{"compound": "monoclinic Hg2SSe4TeZn4", "space_group": "#5", "method": "GW (G0W0@r2SCAN)", "computed band gap [eV]": 1.22}
{"compound": "monoclinic AgNb3O8", "space_group": "#15", "method": "DFT (r2SCAN)", "computed band gap [eV]": 1.93}
{"compound": "SrAgAuGe2", "space_group": "I-4m2", "method": "DFT (r2SCAN)", "computed band gap [eV]": 0.00}
{"compound": "FeSbS", "space_group": "Pmn21", "method": "hybrid DFT (HSE06)", "computed band gap [eV]": 0.00}
{"compound": "trigonal Bi2Cd2Ra", "space_group": "#164", "method": "WC", "computed band gap [eV]": 0.00}
{"compound": "Cd2HgZn3S6", "space_group": "P3m1", "method": "hybrid DFT (HSE06)", "computed band gap [eV]": 1.90}
{"compound": "tetragonal AuLa5", "space_group": "#123", "method": "DFT (r2SCAN)", "computed band gap [eV]": 0.00}
{"compound": "rhombohedral As2SSc2Te5", "space_group": "#160", "method": "DFT (r2SCAN)", "computed band gap [eV]": 1.00}
{"compound": "tetragonal zinc germanate (Zn2GeO4)", "space_group": "#121", "lab value": "Zn2GeO4 (R-3): band gap 4.9 eV (300 K)", "method": "hybrid DFT (HSE06)", "computed band gap [eV]": 3.95}
{"compound": "beta-PtO2", "space_group": "Pnnm", "system": "-3% uniaxial strain along [001]", "lab value": "PtO2 (P-3m1): band gap 1.8 eV (nanostructure, quoted from Jin et al.)", "method": "hybrid DFT (HSE06)", "computed band gap [eV]": 1.95}
{"compound": "Fr2AgAu5S4", "space_group": "P-1", "method": "hybrid DFT (HSE06)", "computed band gap [eV]": 2.42}
{"compound": "MgB2GeN4", "space_group": "I-42m", "system": "-2.4% uniaxial strain along [100]", "method": "DFT (LDA)", "computed band gap [eV]": 2.93}
{"compound": "trigonal Al9CuRu2", "space_group": "#164", "method": "HSE12s", "computed band gap [eV]": 0.00}
{"compound": "orthorhombic AgIr2Sc3", "space_group": "#65", "system": "lattice parameters set to Sc3Ir2Cu values", "method": "r2SCAN+rVV10", "computed band gap [eV]": 0.00}
{"compound": "CsScC2S6", "space_group": "R-3", "system": "on the lattice of CsAlC2S6", "method": "HSE12s", "computed band gap [eV]": 2.04}
{"compound": "trigonal As2Rh3", "space_group": "#164", "method": "PBEsol+SOC", "computed band gap [eV]": 0.00}